DFT results

When Fe7Co5Ni2 [P2/m, #10] (under uniaxial strain of -2% in the [001] direction) is calculated with GGA-PBEsol, the net magnetic moment is 2.0 μB per atom. We ran r²SCAN on Si5Ge2Sn3 [R3m, #160] (pressure: 1.5 GPa) (remark: doubtful) and found that its density of states within about 0.2 eV of the Fermi level is 0.113 states/eV per atom. We ran DFT-LDA on Ge2VAsS5 [P3m1] (on the lattice of Ge2VSbS5) and found that its net magnetic moment is 0.2 μB per atom. When MoCoNiSi6 [I4mm, #107] is calculated with GGA-PBE, the density of states within about 0.2 eV of the Fermi level is 0.338 states/eV per atom. When C40 VSi2 [P6422, #181] is calculated with PET-OMat-S (machine-learned potential), the shear modulus (Hill average) is 134.4 GPa, the Young's modulus (Hill average) is 319.9 GPa, the elastic constant C11 is 345.9 GPa, the elastic constant C12 is 56.38 GPa, the elastic constant C13 is 87.30 GPa and the elastic constant C33 is 406.3 GPa. Experiment gives it a shear modulus of 147.9 GPa (single crystal, Hill average of measured single-crystal elastic constants), a Young's modulus of 331 GPa, a C11 of 357.8 GPa (experimental value quoted from Chu et al. 1996), a C12 of 50.6 GPa (experimental value quoted from Chu et al. 1996), a C13 of 68.1 GPa (experimental value quoted from Chu et al. 1996) and a C33 of 422.3 GPa (experimental value quoted from Chu et al. 1996). When Li2O [Pn-3m] is calculated with HSE, the calculated band gap is 4.2 eV. In the lab, Li2O (Fm-3m) shows a band gap of 8.0 eV. When Pb2ZrSnO6 [R3m] (+1.6% biaxial strain in the (0001) plane) is calculated with DFT-LDA (remark: doubtful), the energy relative to the unstrained cell is 5.629 meV/atom. We ran SevenNet-l3i5 (machine-learned potential) on HfTiC2 [Pmmn, #59] and found that its shear modulus (Hill average) is 173.3 GPa and its Young's modulus (Hill average) is 419.3 GPa. When WMo3S4Te4 [Pm, #6] (under biaxial strain of +0.5% in the (001) plane) is calculated with r²SCAN+D3(BJ), the volume is 22 Å³ per atom. When Ni3GeSi2 [P21/m, #11] (under biaxial strain of +2% in the (001) plane) is calculated with GGA-PBEsol, the volume is 12 Å³ per atom. When Pb2TiSnO6 [Pmm2] is calculated with revTPSS (remark: doubtful: it includes the strain energy of another functional's geometry), the formation energy is -1.9 eV per atom. When MgZnSn2O6 [R3, #146] is calculated with MACE-MPA-0 (machine-learned potential), the lowest optical phonon at the zone centre (negative if imaginary) is 113.2 cm⁻¹.